First-principles data

compound & space group & system & measured & method & result \\
\hline
hexagonal PdNiP & P$\bar{6}$2m & - & - & DFT-PBEsol & lattice parameter a 5.956 Å; c-axis lattice parameter 3.588 Å; crystal density 8.860 g/cm³; average nearest-neighbour interatomic distance 2.321 Å \\
hexagonal ordered InSe$_{0.5}$S$_{0.5}$ & P$\bar{6}$m2 & +0.8% biaxial strain in the (0001) plane & - & PBE+D3(BJ) & lattice parameter a 3.976 Å; c-axis lattice parameter 16.33 Å; crystal density 5.061 g/cm³; average nearest-neighbour interatomic distance 2.599 Å; d$_{min}$(In–first shell) 2.555 Å; longest In–neighbour distance in the first coordination sphere 2.793 Å \\
monoclinic Bi$_{2}$Sb$_{2}$S$_{3}$Te$_{3}$ & Cm & +1.5% uniaxial strain along [010] & - & PBE+D3(BJ) & lattice parameter a 19.31 Å; lattice parameter b 4.204 Å; c-axis lattice parameter 7.143 Å; crystal density 6.580 g/cm³; average nearest-neighbour interatomic distance 2.827 Å; d$_{min}$(Bi–first shell) 2.751 Å \\
monoclinic BaCaGa$_{2}$Bi$_{2}$ & P2/m & +1.2% uniaxial strain along [100] & - & DFT-PBEsol & lattice parameter a 4.599 Å; lattice parameter b 4.440 Å; c-axis lattice parameter 8.986 Å; crystal density 6.654 g/cm³; average nearest-neighbour interatomic distance 2.883 Å; d$_{min}$(Ba–first shell) 3.667 Å \\
rhombohedral ZrTiNb$_{2}$N$_{4}$ & R3m & +2% biaxial strain in the (0001) plane & - & DFT-r2SCAN & lattice parameter a 3.188 Å; c-axis lattice parameter 30.00 Å; crystal density 7.187 g/cm³; average nearest-neighbour interatomic distance 2.206 Å; d$_{min}$(Zr–first shell) 2.253 Å; longest Zr–neighbour distance in the first coordination sphere 2.274 Å \\
PbSe & - & two-dimensional structure & - & DFT-PBEsol & lattice parameter a 4.322 Å; average nearest-neighbour interatomic distance 2.786 Å; height difference Δz between the highest and lowest atoms 2.826 Å; d$_{min}$(Pb–first shell) 2.786 Å; longest Pb–neighbour distance in the first coordination sphere 3.057 Å \\
monoclinic HfSnS$_{2}$Se$_{2}$ & Pm & at 4 GPa & - & PBE+D3(BJ) & lattice parameter a 5.601 Å; lattice parameter b 3.641 Å; c-axis lattice parameter 6.392 Å; crystal density 6.617 g/cm³; average nearest-neighbour interatomic distance 2.567 Å; d$_{min}$(Se–first shell) 2.656 Å \\
tetragonal SrHfRu$_{2}$Si$_{2}$ & P4mm & - & - & DFT-PBE & lattice parameter a 4.150 Å; c-axis lattice parameter 7.174 Å; crystal density 7.046 g/cm³; average nearest-neighbour interatomic distance 2.611 Å \\
tetragonal Sr$_{2}$TiRuO$_{6}$ & I4/m & +0.5% biaxial strain in the (001) plane & - & DFT-PBE & lattice parameter a 5.601 Å; c-axis lattice parameter 7.891 Å; crystal density 5.637 g/cm³; average nearest-neighbour interatomic distance 2.115 Å; d$_{min}$(O–first shell) 1.960 Å; longest O–neighbour distance in the first coordination sphere 1.996 Å \\
Zn2SSe & P4/mmm & at 2 GPa & - & DFT (LDA) & lattice parameter a 3.584 Å; c-axis lattice parameter 5.083 Å; crystal density 6.148 g/cm³; average nearest-neighbour interatomic distance 2.535 Å; average of the 6 shortest interatomic distances from the Zn site 2.537 Å \\
1T-SnSe2 & P-3m1 & +1.5% uniaxial strain along [1-100] & unstrained SnSe2 (P-3m1): a = 3.811, c = 6.137 Å (powder X-ray diffraction); unstrained SnSe2 (trigonal, P-3m1): density = 6.01 g/cm³ & PBE+D3(BJ) & lattice parameter a 3.882 Å; c-axis lattice parameter 5.963 Å; crystal density 5.956 g/cm³; average nearest-neighbour interatomic distance 2.732 Å; d$_{min}$(Sn–first shell) 2.732 Å; longest Sn–neighbour distance in the first coordination sphere 2.750 Å \\
orthorhombic ordered Hf$_{0.75}$Zr$_{0.25}$O$_{2}$ & Amm2 & - & - & DFT-PBEsol & lattice parameter a 3.561 Å; lattice parameter b 7.120 Å; c-axis lattice parameter 10.28 Å; crystal density 9.611 g/cm³; average nearest-neighbour interatomic distance 2.061 Å; d$_{min}$(Hf–first shell) 2.056 Å \\
tetragonal rutile SnO$_{2}$ & - & +1% biaxial strain in the (001) plane & unstrained SnO2 (cassiterite, P42/mnm): a = 4.73, c = 3.18 Å; unstrained SnO2 (tetragonal, P42/mnm): density = 6950 kg/m³ (293 K) & DFT-PBEsol & lattice parameter a 4.809 Å; c-axis lattice parameter 3.184 Å; crystal density 6.796 g/cm³; average nearest-neighbour interatomic distance 2.067 Å; d$_{min}$(O–first shell) 2.067 Å; longest O–neighbour distance in the first coordination sphere 2.083 Å \\
trigonal ordered LiCl$_{0.5}$Br$_{0.5}$ & P3m1 & -1% biaxial strain in the (0001) plane & - & DFT-PBEsol & lattice parameter a 3.968 Å; c-axis lattice parameter 6.470 Å; crystal density 2.432 g/cm³; average nearest-neighbour interatomic distance 2.385 Å; d$_{min}$(Cl–first shell) 2.341 Å; longest Cl–neighbour distance in the first coordination sphere 2.389 Å \\
monoclinic Fe$_{2}$CoNiB$_{4}$ & Pm & -0.5% biaxial strain in the (100) plane & - & DFT-PBEsol & lattice parameter a 3.958 Å; lattice parameter b 2.971 Å; c-axis lattice parameter 5.181 Å; crystal density 7.431 g/cm³; average nearest-neighbour interatomic distance 1.948 Å; d$_{min}$(Co–first shell) 2.079 Å \\
monoclinic ordered AlP$_{0.25}$As$_{0.75}$ & Cm & Cm order with 42% unlike pairs & - & DFT-PBE & lattice parameter a 13.30 Å; lattice parameter b 4.012 Å; c-axis lattice parameter 6.950 Å; crystal density 3.306 g/cm³; average nearest-neighbour interatomic distance 2.434 Å \\